Calculated properties

Within DFT-HSE06, CdHg$_{2}$Zn$_{2}$S$_{5}$ in R3m, rhombohedral is found to have an electron band mass of 0.14 m₀.
Within DFT-PBEsol, PdNiSi$_{2}$ in Pmn2$_{1}$, orthorhombic (in the unit cell of CoNiSi$_{2}$) is found to have an electron-phonon resistivity at 300 K of 13 μΩ·cm.
Within HISS, V2MoWO10 in P-4 (remark: not the ground state) is found to have a computed VBM–CBM gap of 3.9 eV.
Within DFT-PBEsol, SrMg$_{2}$Pt in R3m, rhombohedral (remark: without LO-TO splitting) is found to have a highest-frequency Γ mode without LO–TO splitting of 314 cm^-1.
Within optB88-vdW, SrGaN in P4/nmm is found to have a compression modulus of 61 GPa.
Within PET-MAD-S 1.6 (machine-learned potential), Cu2ZnGeSe2Te2 in Fmm2 is found to have a lowest Γ-point phonon frequency excluding acoustic modes (imaginary reported as negative) of 58.50 cm^-1, a lattice thermal conductivity (κ$_{xx}$ + κ$_{yy}$ + κ$_{zz}$)/3 at 300 K of 6.609 W/(m K) and a mean κ$_{lat}$ of the monoisotopic crystal at T = 300 K of 6.747 W/(m K).
Within DFT-PBEsol, zinc-blende ZnSe in F$\bar{4}$3m, cubic (+3% strain applied along the [111] axis) (remark: without LO-TO splitting) is found to have a highest-frequency Γ mode without LO–TO splitting of 206 cm^-1. Experimentally, unstrained ZnSe (zinc blende, F-43m) has a highest zone-centre phonon of 205 cm⁻¹ (powder, 300 K, Raman scattering).
Within OFR2, CoRuAu$_{2}$ in I$\bar{4}$m2, tetragonal is found to have a density of states N(E) averaged over approximately E$_{F}$ ± 0.2 eV of 0.851 states/eV per atom, a mean Fermi velocity ⟨v$_{F}$⟩ of 3.046 10⁵ m/s, a spin polarisation near the Fermi level of -46.20 % and a maximum local spin moment of 2.017 μB.